{"compound": "BaAlAu2Zn", "space_group": "I-4m2", "method": "LDA", "density of states within about 0.2 eV of the Fermi level [states/eV per atom]": 0.518}
{"compound": "orthorhombic AlWS₄", "space_group": "Cmmm, No. 65", "method": "r2SCAN", "density of states within about 0.4 eV of the Fermi level [states/eV per atom]": 0.514, "highest zone-centre vibration of the computed cell [cm⁻¹]": 464.6}
{"compound": "orthorhombic W₂HfN₂", "space_group": "Immm, No. 71", "method": "MS-B86bl", "calculated band gap [eV]": 0.00}
{"compound": "rhombohedral AlBiO₃", "method": "r2SCAN", "mean electronic relative permittivity": 5.427, "long-wavelength refractive index (mean over directions)": 2.330, "birefringence (extraordinary less ordinary index)": -0.062}
{"compound": "rock-salt MgSe", "system": "+1.8% shear deformation between [110] and [001]", "method": "HSE06", "calculated band gap [eV]": 2.56, "experiment": "unstrained MgSe (zinc blende, F-43m): band gap = 4.05 eV (300 K)"}
{"compound": "tetragonal HgCd₂MgTe₄", "space_group": "P4̄2m, No. 111", "system": "pressure: 4 GPa", "method": "HSE06", "calculated band gap [eV]": 1.69}
{"compound": "cubic CuSc₅S₈", "space_group": "F4̄3m, No. 216", "method": "r2SCAN+SOC", "energy of formation [eV per atom]": -1.99}
{"compound": "orthorhombic Ge₂N₂O", "space_group": "Cmc2₁, No. 36", "system": "+2% uniaxial strain parallel to [010]", "method": "r2SCAN", "volume [Å³ per atom]": 14.0, "experiment": "unstrained Ge2N2O (Cmc21): volume = 13.68 Å³/atom (diffraction)"}
{"compound": "AlGaSe5", "space_group": "I-4", "method": "r2SCAN+D3(BJ)-ATM", "calculated band gap [eV]": 1.96}
{"compound": "tetragonal ZnIr₂V", "space_group": "P4/mmm, No. 123", "system": "pressure: 4 GPa", "method": "TM", "density of states within about 0.2 eV of the Fermi level [states/eV per atom]": 0.740, "mean Fermi velocity [10⁵ m/s]": 5.019}
{"compound": "monoclinic Mg₂As₂S₄BrCl", "space_group": "Cm, No. 8", "method": "HSE06", "bulk modulus [GPa]": 23}
{"compound": "MgGa2PbN4", "space_group": "Pmm2", "method": "PBEsol", "energy of formation [eV per atom]": -0.22}
{"compound": "ferroelectric LiNbO3", "space_group": "R3c", "system": "+0.5% biaxial strain in the (11-20) plane", "method": "PBEsol", "volume [Å³ per atom]": 10.6, "experiment": "unstrained LiNbO3 (R3c): volume = 10.62 Å³/atom (293 K, diffraction)"}
{"compound": "Y2ZrN3", "space_group": "P-3m1", "system": "at 4 GPa", "method": "r2SCAN", "change in volume [%]": -1.915}
{"compound": "tetragonal Rb₂Ca₂SbBi", "space_group": "P4mm, No. 99", "system": "+3% strain along [100], no Poisson relaxation", "method": "LDA (VWN)", "calculated smallest direct gap [eV]": 0.997}
{"compound": "tetragonal Pd₂PtSc", "space_group": "P4/mmm, No. 123", "system": "pressure: 15 GPa", "method": "r2SCAN+SOC", "volume [Å³ per atom]": 14.6}
{"compound": "orthorhombic PtRhTi", "space_group": "Imm2, No. 44", "method": "PET-OMAD-S (machine-learned potential)", "volume [Å³ per atom]": 14.5}
{"compound": "tetragonal Au₃AgTa₄Zr₄", "space_group": "I4mm, No. 107", "method": "r2SCAN", "energy of formation [eV per atom]": -0.28}
{"compound": "Re2Se3Te", "space_group": "P-6m2", "method": "HSE06", "calculated band gap [eV]": 0.00}
{"compound": "orthorhombic TaVP₂", "space_group": "Imm2, No. 44", "system": "keeping the VMoP₂ lattice", "method": "r2SCAN", "density of states within about 0.2 eV of the Fermi level [states/eV per atom]": 0.197, "mean Fermi velocity [10⁵ m/s]": 2.853, "Drude plasma energy (mean over directions) [eV]": 1.746, "resistivity times mean free path, ρλ (mean over directions) [10⁻¹⁶ Ω m²]": 71.96}
{"compound": "hexagonal SnHgYb", "space_group": "P6₃mc, No. 186", "system": "-1% isotropic strain within the (0001) plane", "method": "r2SCAN", "lattice constant a [Å]": 4.775, "lattice constant c [Å]": 7.728, "density [g/cm³]": 10.71, "mean distance to the nearest neighbour [Å]": 2.942, "shortest distance from Sn to its first shell of neighbours [Å]": 2.862, "longest distance from Sn to its first shell of neighbours [Å]": 3.522}
{"compound": "baddeleyite-type TiO2", "space_group": "P21/c", "method": "r2SCAN", "lowest optical phonon at the zone centre (negative if imaginary) [cm⁻¹]": 132.8, "mean electronic relative permittivity": 6.899, "long-wavelength refractive index (mean over directions)": 2.627, "experiment": "TiO2 (anatase, I41/amd): refractive index = 2.5 (visible light, approximate average value); TiO2 (rutile, P42/mnm): electronic permittivity = 7.33 (low temperature)"}
{"compound": "trigonal GaInSeTe", "space_group": "P3m1, No. 156", "method": "LDA", "remark": "without LO-TO splitting", "top optical phonon [cm⁻¹]": 260}
{"compound": "Sn2STe", "space_group": "Pmn21", "system": "on the lattice of Ge2STe", "method": "rVV10", "remark": "without LO-TO splitting", "top optical phonon [cm⁻¹]": 244}
{"compound": "trigonal ZrAu₂P₂", "space_group": "P3̄m1, No. 164", "method": "r2SCAN", "density [g/cm³]": 9.863, "mean distance to the nearest neighbour [Å]": 2.500, "lattice constant a [Å]": 4.052, "lattice constant c [Å]": 6.480, "mean distance from the Au site to its 4 nearest neighbours [Å]": 2.539}
{"compound": "Rb2InH5", "space_group": "I4mm", "method": "HISS", "mean electron mass [electron masses]": 0.70}
{"compound": "CsBaN3O6", "space_group": "R3", "method": "PBEsol+D3(BJ)", "calculated smallest direct gap [eV]": 2.378}
{"compound": "orthorhombic TiBaS₃", "space_group": "Cmmm, No. 65", "system": "keeping the BaHfS₃ lattice", "method": "HSE06", "calculated smallest direct gap [eV]": 0.809, "experiment": "unstrained TiBaS3 (hexagonal, P63cm): band gap = 0.3 eV (approximate value)"}
{"compound": "trigonal Zn₂Hg₂S₃Se", "space_group": "P3m1, No. 156", "method": "PET-OMat-S (machine-learned potential)", "lowest optical phonon at the zone centre (negative if imaginary) [cm⁻¹]": 24.36}
{"compound": "trigonal Zn₂BeCaS₄", "space_group": "P3m1, No. 156", "method": "r2SCAN", "hole mass (harmonic mean over directions) [m_e]": 0.771}
{"compound": "tetragonal AlGa₂Co₃", "space_group": "P4/mmm, No. 123", "method": "PBEsol+SOC", "density of states within about 0.2 eV of the Fermi level [states/eV per atom]": 0.630}
{"compound": "Ca3Cd2P4", "space_group": "C2/m", "method": "PET-OMat-S (machine-learned potential)", "remark": "without LO-TO splitting", "top optical phonon [cm⁻¹]": 449}